Calculated properties

DFT (r2SCAN) run on zinc cobalt iridium sulfide Zn2Co3IrS8 (#166) finished: V/N = 16.3 Å^3/atom
DFT (r2SCAN) run on Hf-Mn-Zn compound HfMnZn2 (#139) finished: V/N = 15.9 Å^3/atom
DFT (r2SCAN) run on strontium calcium scandium oxide SrCaSc2O5 (#4) finished: V/N = 13.0 Å^3/atom
r²SCAN+U run on LaNiInRuO6 (#129) finished: V/N = 12.0 Å^3/atom
DFT (r2SCAN) run on Ir-Ga-Al compound Ir4GaAl2 (#139) finished: V/N = 13.7 Å^3/atom
DFT (r2SCAN) run on barium aluminum niobate (#225) finished: V/N = 12.7 Å^3/atom
r²SCAN+rVV10 run on yttrium aluminum sulfide YAl3S6 (#130) finished: V/N = 22.3 Å^3/atom
DFT (r2SCAN) run on Ti-Nb-Mn compound TiNbMn4 (#186) finished: V/N = 14.4 Å^3/atom
r²SCAN+rVV10 run on MgTe (P42/mmc) finished: V/N = 34.4 Å^3/atom [experiment: MgTe (P63mc): volume 32.42 Å³/atom (diffraction)]
DFT (r2SCAN) run on yttrium platinum germanide Y2PtGe (#38) finished: V/N = 22.7 Å^3/atom
r²SCAN+rVV10 run on Zn2(CO3)S (Pmma) finished: V/N = 15.0 Å^3/atom
r²SCAN+rVV10 run on gold hafnium sulfide Au2HfS3 (#11) finished: V/N = 21.5 Å^3/atom
DFT-PBEsol run on Co3ZnAl2 (P4/mmm) finished: V/N = 11.2 Å^3/atom
DFT (r2SCAN) run on indium hafnium oxide In2HfO5 (#2) finished: V/N = 12.4 Å^3/atom
DFT (r2SCAN) run on Zr18Nb5Mo3Co2 (P-6m2) finished: V/N = 20.7 Å^3/atom
r²SCANh run on MgB12H9 (#5) finished: V/N = 11.8 Å^3/atom